First-principles data

With r2SCAN, we obtain for La2B3Br (P-6m2, hexagonal) (r2SCAN-relaxed structure) a product ρλ of resistivity and mean free path (constant mean free path, along a) of 40.1 ×10⁻¹⁶ Ω m², a product ρλ of resistivity and mean free path (constant mean free path, along c) of 42.5 ×10⁻¹⁶ Ω m² and a product ρλ of resistivity and mean free path (constant mean free path, from the conductivity's mean over directions) of 40.9 ×10⁻¹⁶ Ω m².
With HSE06 on r²SCAN geometries, we obtain for a Zn atom (bonded to 4 O; 3.01 Å from the defect) at interstitial H (charge -1; as H on metal; nearest metals Zn at 1.6 Å, Ga at 1.9 Å, Zn at 2.7 Å, Zn at 3.0 Å and Zn at 3.6 Å) in amorphous InGaZnO4 (a-InGaZnO4) (remark: such values missed their lab check; a learned potential made the glass; usually not the lowest form at this charge) a quadrupole coupling C_Q of ⁶⁷Zn of 19.5 MHz.
Calculations on a C atom (in a molecule with no bond to the surface; bonded to 2 O and C) of intact adsorbed CF3COOH on amorphous SiO2 with 4.1 Si-CH3 per nm² (coverage 0.69 per nm²) with r²SCAN ΔSCF on r²SCAN+rVV10 geometries (remark: not checked against measurements; one small patch, and a learned potential made the glass; less sure, as electrons probably drifted into a level that the hole pulls down) yield a core-level C 1s binding-energy shift (relative to C bonded to 2 O and C in gaseous CF3COOH) of -1.62 eV and a final-state (screening) part of the C 1s shift (relative to C bonded to 2 O and C in gaseous CF3COOH) of -1.03 eV.
With HSE06//r²SCAN+rVV10, we obtain for O-substituted monolayer MoS2 (5.7 S replaced per nm², 2 O per replaced S) (1.40 nm² surface cell) (remark: a rebuilt layer, which a real surface needn't reach) a shift of the vacuum level from the unmodified surface (against the potential deep in the slab) of 1.94 eV.
With r2SCAN, we obtain for simple cubic antimony (remark: without dispersion, so weakly bound layers or chains may lie too far apart; the lattice has imaginary phonons at 295 K in one or more functionals) a lattice constant a of 3.087 Å. Experiment gives it a = 3.16 Å (diffraction).
With rev-vdW-DF2, we obtain for Hf adatom on a freestanding 2H-WS2 monolayer (remark: the same atoms are lower as another defect; such values missed their lab check) a transition level above valence band (+1/0) of 1.07 eV, a transition level below conduction band (+1/0) of 0.79 eV, a transition level relative to the vacuum level (+1/0) of -4.86 eV, a transition level above valence band (0/-1) of 1.93 eV, a transition level below conduction band (0/-1) of -0.06 eV and a transition level relative to the vacuum level (0/-1) of -4.00 eV.
Calculations on single Ir atom on freestanding pristine hexagonal bilayer SiO2 with r²SCAN+rVV10 (remark: this method missed its lab check) yield a binding energy (at its deepest site, against the free atom, positive if bound) of 1.19 eV and an energy relative to bulk Ir (at its deepest site) of 6.39 eV.
Calculations on the reaction cyclo[C(CH(CH3)2)CHCHC(CH3)(O)CHCH]* → cymene* + O* on Ru(10-11) (cymene: p-cymene) with harmonic transition-state theory on rev-vdW-DF2 (remark: this method missed its lab check on barriers) yield a log10 of the forward rate constant in s⁻¹ (200 °C) of 9.0, a log10 of the forward rate constant in s⁻¹ (300 °C) of 9.8, a log10 of the forward rate constant in s⁻¹ (400 °C) of 10.3 and a log10 of the backward rate constant in s⁻¹ (300 °C, per site at unit coverages) of -1.2.
With unimolecular rate theory on ωB97M(2)//PBE0-D3(BJ), we obtain for gaseous SiCl3N(CH3)2 (10 Pa diluted in 100 Pa N2) (remark: the same calculation in ωB97M-V missed its lab check on main-group rates) a log10 of an upper bound on the total one-step unimolecular decomposition rate in s⁻¹ (100 °C) of -32.3, a log10 of an upper bound on the total one-step unimolecular decomposition rate in s⁻¹ (200 °C) of -21.5, a log10 of an upper bound on the total one-step unimolecular decomposition rate in s⁻¹ (300 °C) of -14.4, a log10 of an upper bound on the total one-step unimolecular decomposition rate in s⁻¹ (400 °C) of -9.3 and a temperature at which an upper bound on the total one-step unimolecular decomposition rate reaches 0.01 s⁻¹ of 630 °C.
With scalar-relativistic MP2, we obtain for an isolated pair of neutral Li and Cs atoms (lowest electronic state found, relative to the separate atoms) (remark: not checked against measurements) an interaction energy (1.4 Å apart) of 13.37 eV, an interaction energy (1.5 Å apart) of 9.720 eV, an interaction energy (1.6 Å apart) of 7.115 eV, an interaction energy (1.8 Å apart) of 3.946 eV, an interaction energy (2.6 Å apart) of 0.342 eV and an interaction energy (2.8 Å apart) of 0.015 eV.
With DD-PBE0 on HSE06 geometries, we obtain for a native zirconium interstitial in monoclinic zirconium dioxide (charge +3, spin 1/2, about C1 symmetry, nucleus: Zr with 7 O at 2.03 to 2.38 Å and 1 Zr at 2.57 Å, part of the defect and with the most spin) a net spin on the atom (in its Voronoi cell) of 0.366 electrons.
Calculations on the reaction H* + H* → H2(g) (recombinative desorption) at two neighbouring top atoms (Ga-H and Ga-H) on H-covered GaN(0001), with one Mg atom in the nearest like top site that isn't bonded to the site (3/4 ML H, 1.05 nm² supercell) with RPBE//r²SCAN+rVV10 (remark: r2SCAN+rVV10 missed its lab check on barriers; a higher saddle may lie on the way; other bonds change too; the saddle covers only a later part of the step; the surface rearranged as it relaxed) yield an activation barrier of 1.03 eV and a reverse barrier (from the adsorbed products) of 0.91 eV.
Calculations on the gas-phase reaction AlH2Br → AlHBr + H with a collision-limit estimate on r²SCAN-D4//PBE0-D3(BJ) (remark: not checked against measurements) yield a log10 of an upper bound on the high-pressure rate constant in s⁻¹ (200 °C) of -19.6, a log10 of an upper bound on the high-pressure rate constant in s⁻¹ (300 °C) of -13.3 and a log10 of an upper bound on the high-pressure rate constant in s⁻¹ (400 °C) of -8.8.
Calculations on the step Al(N(CH3)2)F2* → AlF2* + N(CH3)2* on the Al/Rh-terminated RhAl(110) surface with harmonic transition-state theory on r²SCAN+rVV10//rev-vdW-DF2 (remark: the same calculation in rev-vdW-DF2 missed its lab check on barriers) yield a log10 of the forward rate constant in s⁻¹ (200 °C) of 5.1, a log10 of the forward rate constant in s⁻¹ (300 °C) of 6.5, a log10 of the forward rate constant in s⁻¹ (400 °C) of 7.5, a log10 of the backward rate constant in s⁻¹ (300 °C, per site at unit coverages) of 9.5 and a log10 of the reaction probability per collision from the gas (300 °C) of 0.0.
Calculations on the reaction Ti(NMe2)3* → Ti(NMe2)2* + NMe2* (further dissociation; following Ti(NMe2)4 → Ti(NMe2)3* + NMe2*; the grafted Ti is bonded to three Ir of the surface) on adsorbate-free Ir(111) (1.02 nm² surface cell) with transition-state theory on rev-vdW-DF2//r²SCAN+rVV10 (remark: not checked against measurements) yield a log10 of the rate constant of crossing the barrier in s⁻¹ (100 °C) of 0.5, a log10 of the rate constant of crossing the barrier in s⁻¹ (200 °C) of 3.1, a log10 of the rate constant of crossing the barrier in s⁻¹ (300 °C) of 4.9 and a log10 of the rate constant of crossing the barrier in s⁻¹ (400 °C) of 6.1.
Calculations on oxygen interstitial defect in a-In-Ga-O, In/Ga = 1/1 (at a site where it rests at charge 0 as a peroxide ion, with O bonded to Ga at 1.97 Å, In at 2.23 Å, In at 2.53 Å, and O bonded to Ga at 1.85 Å, In at 2.34 Å, Fermi level at the conduction band minimum, against ½O2) with DD-PBE0 (remark: a learned potential made the glass; not checked against measurements, and a related check on crystals missed; a single hole may be bound too weakly; one site in one model) yield a formation energy (charge -1) of 0.31 eV.